| crystal | space group | case | theory | remark | result | measured |
|---|---|---|---|---|---|---|
| O₃P₂ | R3m, #160 | - | HSE06+BSE | - | binding energy Eb of the lowest-energy direct exciton 1.594 eV; lowest optically allowed excitonic transition energy 4.066 eV; refractive index at 589 nm including excitonic effects 1.834 | - |
| PbO2 | I41/amd | -1.5% biaxial strain in the (100) plane | HSE06 | - | calculated electronic band gap 0.83 eV | unstrained PbO2 (β, P42/mnm): optical gap 1.7 eV |
| Al₇As₂InN₅P | Pm, #6 | - | HSE06 | - | atomic volume 14.7 A^3/atom | - |
| Cu₃PSSe₃ | Cm, #8 | - | r2SCAN+D4+SOC | - | calculated electronic band gap 0.42 eV | - |
| 2H-BaNiO₃ | - | -1% strain applied along the [0001] axis | HSE06 | - | mean transverse strain ε_trans 0.146 % | - |
| H₆IrKNaRb | F4̄3m, #216 | - | MS1 | - | atomic volume 14.8 A^3/atom | - |
| Cu₃Ga₂Y | Cmmm, #65 | at the lattice parameters of YCu₃Al₂ | HSE06 | - | calculated electronic band gap 0.00 eV | - |
| Mo₅TaW₂ | I4/mmm, #139 | - | PBEsol | - | c33 492.7 GPa; c44 103.4 GPa; Voigt-Reuss-Hill Poisson ratio ν_VRH 0.312; polycrystalline P-wave velocity 5.719 km/s; polycrystalline transverse sound velocity 2.988 km/s; ΘD (elastic) 397.9 K | - |
| Hg₈S₆SeTe | R3m, #160 | - | PBEsol | - | Hill shear modulus 14.73 GPa; E_Hill 40.60 GPa; c11 80.66 GPa; c12 45.07 GPa; c13 40.10 GPa; c33 88.08 GPa | - |
| zinc-blende InP | - | +1% isotropic strain within the (110) plane | LDA | - | atomic volume 25.2 A^3/atom | unstrained InP (F-43m): volume 25.03 Å³/atom (diffraction) |
| I₆Pb₂Zn | P3̄1m, #162 | - | rVV10 | - | incompressibility 17 GPa | - |
| Cu₂GeHgSSeTe₂ | Cm, #8 | - | PBEsol | without LO-TO splitting | ω_max(Γ) 309 1/cm | - |